Task: estimate the r2SCAN+U result for the manganese molybdenum oxide Mn2MoO6 (P4_2/mnm).
Answer: calculated direct gap Eg^dir 1.34 eV

Q: What does hybrid DFT (HSE06) give for B6P (Pmna)?
A: The calculated direct gap Eg^dir is 1.45 eV.

Task: estimate the hybrid DFT (HSE06) result for PO (phosphorus monoxide) (P-1).
Answer: calculated direct gap Eg^dir 1.81 eV

Task: estimate the DFT (r2SCAN) result for the barium palladium scandium oxide BaPdSc2O6 (P312).
Answer: calculated direct gap Eg^dir 2.43 eV

Q: What does hybrid DFT (HSE06) give for the silver cobalt oxide AgCo2O4 (C2/m)?
A: The calculated direct gap Eg^dir is 0.43 eV and the D_calc is 6.85 g/cm^3.

Q: What does hybrid DFT (HSE06) give for S (sulfur) (P3_221)?
A: The calculated direct gap Eg^dir is 3.19 eV.

Task: estimate the r2SCAN+rVV10 result for BeGaSiP3 (P3_1).
Answer: calculated direct gap Eg^dir 1.73 eV

Q: What does hybrid DFT (HSE06) give for the zinc beryllium molybdenum nitride ZnBe3MoN4 (R3m)?
A: The calculated direct gap Eg^dir is 2.38 eV.

Task: estimate the hybrid DFT (HSE06) result for Ba4MnFeNbSbO12 (P4_2mc).
Answer: calculated direct gap Eg^dir 2.90 eV

Task: estimate the DFT (r2SCAN) result for Mg3NbO5 (P1) (no spin).
Answer: calculated direct gap Eg^dir 1.36 eV

Experiment gives LaRhO3 (Pnma) a band gap of 1.35 eV and a density of 7.866 g/cm³ (perovskite, from unit-cell volume).
Q: What does hybrid DFT (HSE06) give for LaRhO3 (lanthanum rhodate) (Pnma)?
A: The calculated direct gap Eg^dir is 2.15 eV, the D_calc is 7.79 g/cm^3 and the formation energy ΔEcp relative to the most competing phases is -98 meV atom⁻¹.

Q: What does DFT (r2SCAN) give for CdZnGe2As4 (I-4)?
A: The calculated direct gap Eg^dir is 0.32 eV.

Q: What does r2SCAN+U give for FePO4 (ferric phosphate) (P-1)?
A: The calculated direct gap Eg^dir is 3.00 eV.

Q: What does r2SCAN+rVV10 give for Na9ZnFe10Se12S8 (I-4)?
A: The calculated direct gap Eg^dir is 0.20 eV.

Q: What does hybrid DFT (HSE06) give for ThTe2 (thorium ditelluride) (Pnma)?
A: The calculated direct gap Eg^dir is 0.52 eV.

Q: What does r2SCAN+rVV10 give for the cobalt indium iridium sulfide CoInIrS4 (P4_122)?
A: The calculated direct gap Eg^dir is 0.77 eV.

Q: What does r2SCAN+U give for the manganese vanadium oxide MnVO3 (P-1)?
A: The calculated direct gap Eg^dir is 1.33 eV.

Task: estimate the hybrid DFT (HSE06) result for GaGe2As (R3m).
Answer: calculated direct gap Eg^dir 1.02 eV

Experiment gives In0.2Al0.8N (alloy, P63mc) a band gap of 4.24 eV (film, along c, 300 K, spectroscopic ellipsometry).
Q: What does hybrid DFT (HSE06) give for ordered In0.2Al0.8N (I-4)?
A: The calculated direct gap Eg^dir is 4.16 eV, the D_calc is 4.33 g/cm^3 and the formation energy ΔEcp relative to the most competing phases is 59 meV atom⁻¹.

Task: estimate the hybrid DFT (HSE06) result for the cadmium cobalt oxide Cd2CoO4 (Fddd).
Answer: calculated direct gap Eg^dir 2.56 eV, D_calc 6.13 g/cm^3 and formation energy ΔEcp relative to the most competing phases 162 meV atom⁻¹

Q: What does DFT (r2SCAN) give for Fe3N3H2 (Cmcm)?
A: The calculated direct gap Eg^dir is 0.31 eV.

Q: What does hybrid DFT (HSE06) give for KTlBiF6 (Cmmm)?
A: The calculated direct gap Eg^dir is 3.46 eV and the calculated SOC-corrected band gap is 3.23 eV.

Measurements on GaSb0.5As0.5 (alloy, F-43m) find a band gap of 0.81 eV.
Q: What does hybrid DFT (HSE06) give for CuPt-ordered GaSb0.5As0.5 (R3m)?
A: The calculated direct gap Eg^dir is 0.10 eV.

Q: What does hybrid DFT (HSE06) give for the silver indium iodide AgInI2 (I4/mcm)?
A: The calculated direct gap Eg^dir is 1.28 eV.